Calculated properties

tetragonal Sr$_{2}$InTaO$_{6}$ (space group I4/m) was studied in HSE, where its calculated E$_{g}$ equals 5.92 eV. Experiment gives Sr2InTaO6 (P21/c) a band gap of 3.84 eV (powder, diffuse reflectance). Within r2SCAN+rVV10, monoclinic AuIn$_{5}$Te$_{8}$ (space group C2) is found to have a number of electrons in occupied 5d states per Au atom of 9.8, a VBM-referenced center of mass of the occupied Au 5d partial DOS of -3.59 eV, a number of electrons in occupied 5s states per In atom of 1.1, a VBM-referenced center of mass of the occupied In 5s partial DOS of -6.36 eV, a number of electrons in occupied 5p states per In atom of 1.7 and a number of electrons in occupied 5s states per Te atom of 1.7. cubic PdAuZnIn (space group F$\bar{4}$3m) was studied in r²SCAN, where its Fermi-level density of states g(E$_{F}$) in the presence of SOC equals 0.28 per eV per atom. Within r2SCAN+U, FeV(PO4)2 (space group P1) is found to have a B$_{0}$ of 146 GPa. Within r2SCAN+rVV10, monoclinic Lu$_{2}$Br$_{3}$ (space group C2/m) is found to have a shortest Lu–Br bond length of 2.75 Å. monoclinic LaBi$_{3}$Mn$_{8}$O$_{20}$ (space group Pm) was studied in r2SCAN+U, where its elastic constant C$_{11}$ equals 166 GPa, its elastic constant C$_{12}$ equals 94.7 GPa, its elastic constant C$_{13}$ equals 107 GPa, its elastic constant C$_{22}$ equals 286 GPa, its elastic constant C$_{23}$ equals 121 GPa and its elastic constant C$_{33}$ equals 315 GPa. triclinic Rb$_{2}$SnSe$_{2}$S (space group P$\bar{1}$) was studied in r2SCAN+rVV10, where its electron effective mass equals 0.45 m0. tetragonal K$_{2}$Na$_{2}$TeS (space group P4mm) was studied in r2SCAN+rVV10, where its number of electrons in occupied 3p states per K atom equals 6.0, its VBM-referenced center of mass of the occupied K 3p partial DOS equals -13.69 eV, its number of electrons in occupied 5s states per Te atom equals 1.8, its VBM-referenced center of mass of the occupied Te 5s partial DOS equals -9.22 eV, its number of electrons in occupied 5p states per Te atom equals 5.3 and its VBM-referenced center of mass of the occupied Te 5p partial DOS equals -0.76 eV. tetragonal Sr$_{2}$Rh$_{4}$GeBi$_{3}$ (space group P$\bar{4}$m2) was studied in r²SCAN, where its saturation magnetization equals 0.024 T and its spin polarization at the Fermi level equals 11 %. Within r²SCAN, rhombohedral GdCo$_{12}$B$_{6}$ (space group R$\bar{3}$m) is found to have an elastic constant C$_{11}$ of 369 GPa, an elastic constant C$_{12}$ of 156 GPa, an elastic constant C$_{13}$ of 127 GPa, an elastic constant C$_{33}$ of 399 GPa, an elastic constant C$_{44}$ of 130 GPa and an elastic constant C$_{14}$ of -21.2 GPa. Zr3TiSb4 (space group R3) was studied in r²SCAN, where its magnitude of the Ti quadrupole coupling constant equals 10.3 MHz and its highest zero-field quadrupole resonance frequency of the Ti nuclei equals 2.22 MHz. Within r2SCAN+rVV10, CsCr5Te8 (space group C2/m) is found to have a magnetic moment of 1.07 Bohr magnetons per atom. Within r²SCAN, Y5Mg2Ni2 (space group Cmce) is found to have an intensity reflection coefficient at 450 nm of 53 %, an intensity reflection coefficient at 550 nm of 58 %, an intensity reflection coefficient at 633 nm of 58 % and an intensity reflection coefficient at 650 nm of 58 %. Within GW (G0W0 from r2SCAN), Dion–Jacobson layered perovskite rubidium calcium tantalate is found to have a calculated E$_{g}$ of 4.30 eV. Within r²SCAN, tetragonal MgZr$_{2}$Zn (space group P4mm) is found to have an interband ε$_{2}$ at 0.5 eV of 46, an interband ε$_{2}$ at 0.75 eV of 51, an interband ε$_{2}$ at 1 eV of 41, an interband ε$_{2}$ at 1.25 eV of 36, an interband ε$_{2}$ at 1.5 eV of 33 and an interband ε$_{2}$ at 2 eV of 23. Within r2SCAN+rVV10, trigonal RbAuGa$_{2}$Br$_{8}$ (space group P$\bar{3}$) is found to have an n-type DOS effective mass of 0.34 m0, an electron effective density of states (Nc) at room temperature of 4.9e+18 cm^-3, an energy separation between the two lowest conduction bands of 1.32 eV, a m$_{h}$* of 4.1 m0, a hole density-of-states effective mass of 7.7 m0 and an effective density of states for holes at room temperature of 5.3e+20 cm^-3.